Calculated properties

TiWCN [R3m]
functional: SevenNet-0 (machine-learned potential)
remark: doubtful: it relaxed to a cell whose proportions differ from the given one's by over 8%
volume per atom: 10.1 Å3/atom

B2NP [P-6m2]
functional: PBE+D3(BJ)
volume per atom: 13.2 Å3/atom

Hg2Zn2S3Se [P3m1]
functional: DFT (PBEsol)
volume per atom: 23.0 Å3/atom

alpha-titanium
functional: DFT (PBEsol)
volume per atom: 16.6 Å3/atom
experiment: volume = 17.66 Å³/atom (diffraction)

CoPd₂Ni₃ [Amm2], -2.4% equibiaxial strain in (001)
functional: EAM (force field)
volume per atom: 12.3 Å3/atom

LaNbO4 [P-4m2], at 4 GPa
functional: MACE-MPA-0 (machine-learned potential)
volume per atom: 12.4 Å3/atom
experiment: LaNbO4 (C2/c) at ambient pressure: volume = 13.85 Å³/atom (diffraction)

B₆N₅Sb [Cm]
functional: PBE+D3
volume per atom: 12.8 Å3/atom

InGa₂P₃ [P3m1], -2% uniaxial strain parallel to [0001]
functional: GFN1-xTB (tight binding)
volume per atom: 23.2 Å3/atom

Te₂MoO₉ [Cmmm]
functional: PET-MAD-S 1.6 (machine-learned potential)
volume per atom: 14.7 Å3/atom

germanium nitride (Ge₃N₄) [I-43d], +2.4% uniaxial strain parallel to [110]
functional: DFT-LDA
volume per atom: 11.0 Å3/atom

NbTaCSi [R3m]
functional: DFT (PBE)
volume per atom: 14.2 Å3/atom

SnSi3CGe3 [Pmm2]
functional: DFT (PBEsol)
volume per atom: 19.1 Å3/atom

LaTaO4 [Cmc21]
functional: SevenNet-l3i5 (machine-learned potential)
volume per atom: 14.1 Å3/atom
experiment: volume = 13.63 Å³/atom (diffraction)

Hf₄Ti₃N₇ [C2/m], +1% uniaxial strain parallel to [010]
functional: PET-OMAD-S (machine-learned potential)
volume per atom: 10.6 Å3/atom

WPBi [Pmn2₁]
functional: DFT (PBE)
volume per atom: 21.4 Å3/atom

YMoPt₂ [Amm2]
functional: DFT (PBEsol)
volume per atom: 17.6 Å3/atom

ZrNb2N3 [P-3m1], at 4 GPa
functional: DFT (PBEsol)
volume per atom: 10.7 Å3/atom

Zn₅S₃Se₂ [Cm], +2% uniaxial strain parallel to [001]
functional: Stillinger-Weber (force field)
volume per atom: 21.2 Å3/atom

BaSrHf₂O₆ [P4/mmm]
functional: DFT-LDA
volume per atom: 13.7 Å3/atom

NaLiGa2Se4 [C2221], +1.5% uniaxial strain along [010]
functional: DFT (PBEsol)
volume per atom: 25.7 Å3/atom

Cd₂HgS₂Se [P3m1]
functional: AM05
volume per atom: 26.2 Å3/atom

MgHgZn₂O₄ [P3m1]
functional: DFT (PBE)
volume per atom: 13.6 Å3/atom

Ag6Cu6Sn3Sb [Pmm2], -1.5% biaxial strain in the (001) plane
functional: DFT (PBEsol)
volume per atom: 16.2 Å3/atom

AgO₂ [Cmcm]
functional: vdW-DF
volume per atom: 13.1 Å3/atom